Simulation summary

At the DFT-PBEsol level, zirconia [Pnma] shows a calculated minimum direct band gap of 4.264 eV. Experimentally, ZrO2 (monoclinic, P21/c) has a smallest direct gap of 5.3 eV (electron energy loss spectroscopy).

According to DFT-PBE, the CsCl-type YCu (110) surface (slab thickness = 4.8 Å) (remark: doubtful: it includes the strain energy of another functional's geometry) has a surface formation energy of 1.06 J m-2.

According to DFT-PBEsol, In2SeS [Pmn21] has a Debye temperature from elastic wave velocities of 210.8 K.

At the DFT-PBE level, SrNi2As2 [I4/mmm] (under +1.2% of biaxial strain in the (001) plane (on the ordered crystal's own axes)) shows a lattice parameter along the a axis of 4.208 Å and a unit-cell edge length c of 10.34 Å. Experimentally, unstrained SrNi2As2 (ThCr2Si2-type tetragonal, I4/mmm) has a = 4.137, c = 10.188 Å (single crystal, 124 K, single-crystal x-ray diffraction).

At the DFT (LDA) level, Al2B3N2P3 [Cm] shows a formation energy per atom of -0.52 eV per atom.

At the HSE03 level, Be3ZnSTe3 [R3m] shows a calculated bandgap energy of 2.40 eV.

According to HSE06@PBE, Zn5S3Te2 [C2] has a calculated minimum direct band gap of 2.536 eV.

At the DFT-PBEsol level, NiPt [R-3m] shows a total magnetic moment per atom of 0.50 Bohr magnetons per atom. Measurements on NiPt (disordered, Fm-3m) find a saturation moment per atom of 0.25 μB (disordered, vibrating sample magnetometer).

At the DFT (LDA) level, Sc [Fm-3m] shows a mean atomic volume of 22.4 A^3/atom. When Sc (Fm-3m) is measured, the volume is 23.41 Å³/atom (diffraction).

According to PBE+D3, a sheet of PbSnI6 [R3] (1 layer) has an energy of cleavage of 0.19 J m-2.

At the HSE06@PBE level, the InGa2P3 (110) surface [Cmc2_1] (slab thickness = 3.9 Å) shows an ionization energy of 6.13 eV.

At the DFT-PBE level, Mg(In) in CuAu-ordered InGaP2 [P-4m2] (1 out of 8) shows a lattice parameter along the a axis of 4.020 Å, a unit-cell edge length c of 5.776 Å, an avg. dopant–NN distance (4 neighbors) of 2.509 Å and a ΔV/V (per-atom volumes) of -0.561 %.

At the DFT-HSE06 level, alpha-Bi2SeO5 shows a calculated widest DOS gap near the Fermi level EF of 3.935 eV and a calculated electronic gap between occupied and empty levels of 3.935 eV.

According to SevenNet-0 (machine-learned potential), Rb2FBr [P4/mbm] has a mean atomic volume of 32.3 A^3/atom.

At the DFT-r2SCAN level, Zr(Hf) in HfTiSi2 [Pmn2_1] (dopant: Zr, 12.5%) shows an average DOS within approximately ±0.4 eV of the Fermi level of 0.321 states/eV per atom.

At the MACE-MPA-0 (machine-learned potential) level, Ni(Co)^× in NiCoSi4 [R-3m] (24-site supercell, all Δμ = 0 relative to the elemental phases) shows an energy of formation of 0.44 eV.